Calculated properties

formula  space group  system  functional  remark  result  observed
HfTa$_2$AlC$_4$ (hafnium tantalum aluminum carbide)  #47  -  HSE06  -  electronic density of states near the Fermi level (within about 0.2 eV) 0.167 states/eV per atom  -
AgIn$_2$ intermetallic  #123  -  HSE06  -  electronic density of states near the Fermi level (within about 0.2 eV) 0.273 states/eV per atom  -
LiICl2  P63/mmc  -  PET-OMAD-S+D3(BJ) (machine-learned potential)  doubtful: the cell is unstable against strain in DFT  B$_0$ 26 GPa  -
BaCa2PBi  P4mm  -  vdW-DF3-opt2  -  ΔH$_f$ -1.03 eV atom⁻¹  -
Mg4SnSiO8  F-43m  -  PBEsol  -  B$_0$ 158 GPa  -
Ag2GeTe2S  Cmc21  -  HSEsol  -  computed minimum direct energy gap 0.930 eV  -
Hf$_2$Ti$_2$N$_3$ (hafnium titanium nitride)  #44  -  PBEsol+DMFT  -  largest long-lived d-shell local moment in the paramagnetic state 0.145 μ_B; largest instantaneous d-shell moment m$_{inst}$ 1.509 μ_B; quasiparticle mass enhancement 1.149  -
V$_5$Ni intermetallic  #10  -  r2SCAN  -  computed band gap E$_g$ 0.00 eV  -
RbAgBr$_2$ (rubidium silver bromide)  #166  -  HSE12s  -  computed minimum direct energy gap 3.882 eV  -
NaBeAs (sodium beryllium arsenide)  #187  -  HSE06  -  cell volume per atom 19.1 Å³ per atom  NaBeAs (P63/mmc): volume 18.85 Å³/atom (diffraction)
Mg$_6$IrAg$_2$ intermetallic  #164  same cell size and shape as Mg$_6$IrRh$_2$  r2SCAN  -  electronic density of states near the Fermi level (within about 0.2 eV) 0.328 states/eV per atom  -
CaCu$_2$NSi$_2$  #139  -  WC  -  computed band gap E$_g$ 0.00 eV  -
LaRhP  I41md  -  PBEsol  -  cell volume per atom 19.9 Å³ per atom  -
Li$_3$AgSr$_4$As$_4$ (lithium silver strontium arsenide)  #121  -  PBEsol  -  ΔH$_f$ -0.97 eV atom⁻¹  -
ordered K$_{0.5}$Rb$_{1.5}$PdH$_2$  #38  uniaxially strained by -0.8% along [010]  r2SCAN  -  lowest zone-center optical phonon frequency (negative if imaginary) 38.68 cm-1  -
Cu$_2$ZnGa$_2$Se$_5$ (copper zinc gallium selenide)  #8  -  r2SCAN  -  ΔH$_f$ -0.61 eV atom⁻¹  -
LiScTe$_2$ (lithium scandium telluride)  #156  -  PET-OMat-S (machine-learned potential)  -  polycrystalline shear modulus in the Voigt-Reuss-Hill approximation 8.32 GPa; Hill Young's modulus E$_H$ 22.96 GPa; c$_{11}$ 61.23 GPa; c$_{12}$ 18.71 GPa; c$_{13}$ 18.55 GPa; c$_{33}$ 52.28 GPa  -
SiN2  Pa-3  -1% uniaxial strain along [111]  M05  -  computed band gap E$_g$ 7.30 eV  -
Ta$_3$Pb intermetallic  #63  -  r2SCAN  without LO-TO splitting  ω$_{max}$(Γ) 186 cm-1  -
Hf$_2$PtS$_4$Se$_2$  #156  -  LDA  -  electron band mass 0.44 m_0  -
NaRhS$_2$ (sodium rhodium sulfide)  #166  -  r2SCANh  -  computed band gap E$_g$ 1.90 eV  -
ordered Cd$_{0.6}$Hg$_{0.2}$Zn$_{0.2}$S$_{0.2}$Te$_{0.8}$  #8  -  PBEsol  -  computed band gap E$_g$ 0.25 eV  -
PtCd  P4/mmm  -  HSE06  -  cell volume per atom 17.1 Å³ per atom  -
LaAu2AgAl2  P-3m1  on the lattice of SrAu2AgAl2  LDA  -  electronic density of states near the Fermi level (within about 0.2 eV) 0.529 states/eV per atom  -